DFT results

Calculations on In₅B₃N₈ (Cmm2) with PBEsol yield a volume of 11.2 Å³ per atom.
Calculations on Ag4FeSbO6 (C2/c) with PBE+U yield a volume of 14.8 Å³ per atom.
Calculations on H-LaBO₃ (P2₁/m) (-1% uniaxial strain along [001]) with PBE+D3 yield a volume of 12.8 Å³ per atom. Experiment gives unstrained LaBO3 (P21/m) a volume of 12.86 Å³/atom (diffraction).
With PBEsol+D3(BJ)+U, we obtain for CdZnSSe (P3m1) (-2.25% biaxial strain in the (0001) plane) a volume of 21.6 Å³ per atom.
Calculations on ordered Sc₀.₅In₀.₅N (P4/mmm) with LAK yield a volume of 12.4 Å³ per atom.
Calculations on wurtzite AlSb with revPBE+D3(BJ) yield a volume of 28.4 Å³ per atom. Experimentally, AlSb (F-43m) has a volume of 28.86 Å³/atom (diffraction).
With MACE-MPA-0 (machine-learned potential), we obtain for LiGaC (P6₃/mmc) a volume of 12.9 Å³ per atom.
With MACE-MPA-0+D3(BJ) (machine-learned potential), we obtain for ordered Sn₀.₅Si₀.₅O₂ (Cmmm) (at 4 GPa) a volume of 9.9 Å³ per atom.